Compound & Symmetry & Case & Theory & Calculated VBM–CBM gap [eV] & lab value \\
\hline
hafnium zirconium titanium sulfide (HfZr2TiS8) & - & atomically thin sheet & HSE06 & 1.7 & - \\
zinc blende AsGa(1 1 0) slab & F-43m & d_slab = 4.0 Å & HSE06@PBE & 2.3 & bulk AsGa (sphalerite, F-43m): band gap 1.43 eV (at Γ) \\
beta-HgS(1 1 0) slab & F-43m & d_slab = 8.3 Å & HSE06 & 1.6 & HgS (F-43m): optical gap 0.54 eV (film, absorption edge from transmission and reflection) \\
InSe & R3m & - & HSE06@PBE & 0.9 & band gap 1.25 eV (γ, single crystal, 298 K, PL peak energy, exfoliated multilayer flake about 20 nm thick, photoluminescence) \\
hafnium titanium oxide (HfTiO4) & I4_1md & - & r2SCAN & 2.7 & HfTiO4 (orthorhombic, Pbcn): optical gap 3.42 eV (film, as deposited, indirect allowed transition, XPS Hf:Ti 0.48:0.52, optical absorption) \\
hafnium zirconium vanadium selenide (HfZr2VSe8) & C2/m & atomically thin sheet, 2-layer slab & LDA & 0.0 & - \\
tetragonal O3SrTi & I4/mcm & - & r2SCAN+D3(BJ)-ATM & 2.3 & band gap 3.25 eV (perovskite, single crystal, 8 K, time-gated photoluminescence) \\
Al4PAs3 & Pmm2 & - & HSE06@PBE & 2.0 & - \\
Nb-Mo compound NbMo5 & P2/m & (1 0 0) face, d_slab = 8.3 Å & PBEsol & 0.0 & - \\
Mg2SSe & R-3m & - & HSE03 & 2.6 & - \\
Au-Ag compound AuAg & - & (11-20) surface slab, t_film ≈ 9 Å, surface ∥ parent {110}_cubic, outermost Ag → Li & WC & 0.0 & - \\
AgCuIn4 & I422 & (100) surface, 6.8 Å film & PBE & 0.0 & - \\